{"formula": "CdZn3Se2Te2", "sg": "No. 6", "xc": "HSE06@PBE", "theoretical Eg (direct) [eV]": 1.415}
{"formula": "PbMgSeTe", "sg": "No. 156", "xc": "GLLB-SC", "theoretical Eg (direct) [eV]": 2.782}
{"formula": "ScSbS3", "sg": "No. 8", "case": "at 1 GPa", "xc": "DFT (LDA)", "theoretical Eg (direct) [eV]": 0.712}
{"formula": "AlPO4", "sg": "No. 4", "xc": "PBE+D4", "theoretical Eg (direct) [eV]": 5.469}
{"formula": "CdZnSeTe", "sg": "No. 25", "xc": "PBE+D3(BJ)", "theoretical Eg (direct) [eV]": 0.516}
{"formula": "In2GaYN4", "sg": "I-4", "xc": "DFT-PBEsol", "theoretical Eg (direct) [eV]": 1.248}
{"formula": "CaCN2", "sg": "No. 166", "case": "+0.5% biaxial strain in the (0001) plane", "xc": "PBE0@PBE", "theoretical Eg (direct) [eV]": 6.380}
{"formula": "Li2CaSiO4", "sg": "No. 121", "case": "at 10 GPa", "xc": "HSE06@PBE", "theoretical Eg (direct) [eV]": 8.387}
{"formula": "TiGe2O6", "sg": "C2", "case": "on the lattice of TiSi2O6", "xc": "DFT-HSE06", "theoretical Eg (direct) [eV]": 6.158}
{"formula": "alpha-BaSnP2O8", "case": "+2.4% uniaxial strain along [001], other dimensions held", "xc": "DFT (LDA)", "theoretical Eg (direct) [eV]": 3.837, "experiment": "unstrained BaSnP2O8 (C2/m): optical gap 3.65 eV (UV absorption edge, UV-Vis absorption)"}
{"formula": "Ga4As3P", "sg": "No. 215", "case": "on the lattice of Al4As3P", "xc": "DFT-r2SCAN", "theoretical Eg (direct) [eV]": 1.199, "experiment": "Ga4As3P (alloy, F-43m): band gap 1.72 eV (film, photoluminescence)"}
{"formula": "Al2TeSe", "sg": "No. 187", "case": "+3% shear strain between [11-20] and [0001]", "xc": "DFT-HSE06", "theoretical Eg (direct) [eV]": 2.026}
{"formula": "Ge2SSe", "sg": "No. 160", "xc": "HSE06@PBE", "theoretical Eg (direct) [eV]": 0.262, "experiment": "Ge2SSe (alloy, Pnma): smallest direct gap 1.38 eV (polarised absorption and photoreflectance)"}
{"formula": "W3MoO12", "sg": "No. 25", "case": "-1.6% biaxial strain in the (001) plane", "xc": "DFT-PBE", "theoretical Eg (direct) [eV]": 0.357}
{"formula": "AlSb", "case": "+3% uniaxial strain along [001], other dimensions held", "xc": "GW (G₀W₀@PBE)", "theoretical Eg (direct) [eV]": 2.023, "experiment": "unstrained AlSb (zincblende, F-43m): smallest direct gap 2.22 eV"}
{"formula": "macedonite (PbTiO3)", "case": "+0.5% uniaxial strain along [001]", "xc": "DFT (LDA)", "theoretical Eg (direct) [eV]": 2.231}